hybrid DFT (HSE06) predicts that KNa(O2)2 [P2/c] has a computed E$_g$ of 2.5 eV. G₀W₀@PBE predicts that CuInTe$_2$ (copper indium telluride) [I$\bar{4}$2d] (on the r2SCAN+rVV10 structure) has a computed E$_g$ of 0.8 eV. Experiment gives CuInTe2 (I-42d) a band gap of 1.06 eV. evGW0 gives Na$_2$Ti$_6$O$_{13}$ (sodium hexatitanate) [C2/m] (on the r2SCAN structure) a computed E$_g$ of 5.2 eV. Experimentally, it has a band gap of 3.5 eV (powder). GW (G₀W₀@HSE06) predicts that half-Heusler yttrium palladium bismuthide has a computed E$_g$ of 0.2 eV. In the lab, it shows a band gap of 0.1 eV (4.6 K, scanning tunnelling spectroscopy).